DFT results

Crystal  Space group  Case  Theory  Remark  Cell volume per atom [Å³ per atom]  experimental value
Hf4Fe3Co  Pmmm  -  DFT-PBEsol  -  14.8  -
Nb3CrC3  R3m  +0.75% biaxial strain in the (0001) plane  DFT-r2SCAN  -  11.7  -
Sc2FeRu3C2P2  Cm  -1.6% biaxial strain in the (100) plane  DFT-r2SCAN  -  13.0  -
monoclinic CaMg₅GaSn  C2/c  -  DFT-r2SCAN  -  24.4  -
RhCu5  R32  -  DFT-HSE06  -  12.3  -
tetragonal Ti₃Co₄  I4/mmm  -  PET-OMat-S (machine-learned potential)  -  13.0  -
orthorhombic Zr₂TiCo₂Si₃  Cmc2₁  -  DFT-r2SCAN  -  14.8  -
orthorhombic BaYGe₂  Cmcm  -  DFT-PBEsol  -  26.8  -
PdCo3SiGe3  Cm  -0.8% biaxial strain in the (100) plane  HISS  -  13.0  -
rhombohedral Ta₂AlSe₂  R3̄m  -  r²SCAN+D3(BJ)  -  19.6  -
tetragonal Ti₄Fe  I4/m  -  DFT-PBEsol  -  14.8  -
trigonal Cs₂LiVI₆  P3̄m1  -  DFT-r2SCAN  -  40.2  -
orthorhombic ordered K₀.₂₅Cs₀.₇₅I  Cmmm  -  DFT-r2SCAN  -  55.6  -
fct CoPt  -  +4.5% (001) biaxial strain  rSCAN  -  13.9  unstrained CoPt (P4/mmm): volume 13.34 Å³/atom (diffraction)
monoclinic Co₃Ir₂Si₅  C2/m  +0.8% uniaxial deformation along [100]  PET-MAD-S 1.6 (machine-learned potential)  -  11.9  -
cubic V₄CuTe₈  F4̄3m  -  DFT-PBEsol  -  23.8  -
monoclinic PdNiGe₂  P2₁/m  under 6 GPa  PET-OMAD-S (machine-learned potential)  -  14.0  -
hexagonal MnB₂  P6/mmm  -  DFT-PBEsol  not the ground state  7.3  volume 7.92 Å³/atom (diffraction)
In5AlN4Sb2  P3m1  -  DFT-r2SCAN  -  20.0  -
trigonal ordered Ti₀.₂₅Zr₀.₇₅S₀.₂₅Se₁.₇₅  P3m1  +2.4% (0001) biaxial strain  r²SCAN+D3(BJ)  -  25.1  -
trigonal CoCu₂In₃  P3̄m1  -  DFT-PBEsol  -  15.7  -
Ba3SiO  Pm-3m  -  MACE-MPA-0 (machine-learned potential)  -  31.1  -
Zr5TaRu8Ga2  P2/m  +1.6% biaxial strain in the (100) plane  SevenNet-l3i5 (machine-learned potential)  -  16.8  -
monoclinic BaCdTiSe₄  P2₁/m  -  SevenNet-0 (machine-learned potential)  -  29.7  -
In5GaAs3Sb3  Pmm2  +0.75% biaxial strain in the (100) plane  DFT-PBEsol  -  30.7  -
orthorhombic CdSnSb₂  Amm2  -  DFT-PBEsol  -  34.4  -
monoclinic Sc₂Mn₂Ga₂C  C2/m  -  DFT-PBEsol  -  14.1  -
rhombohedral In₄GaP₄Bi  R3m  -3% (0001) biaxial strain  DFT-PBEsol  -  25.5  -
SrCuSF  P4/nmm  -  DFT-HSE06  -  17.1  volume 16.94 Å³/atom (diffraction)
tetragonal BaZnCd₆  P4/mmm  +1% (110) biaxial strain  PET-MAD-S 1.6 (machine-learned potential)  -  25.8  -
tetragonal ordered Ta₀.₅Nb₀.₅Rh₃  P4/mmm  -  MS1  -  14.3  -
Zr2O  P-3m1  -  DFT-PBEsol  -  15.7  -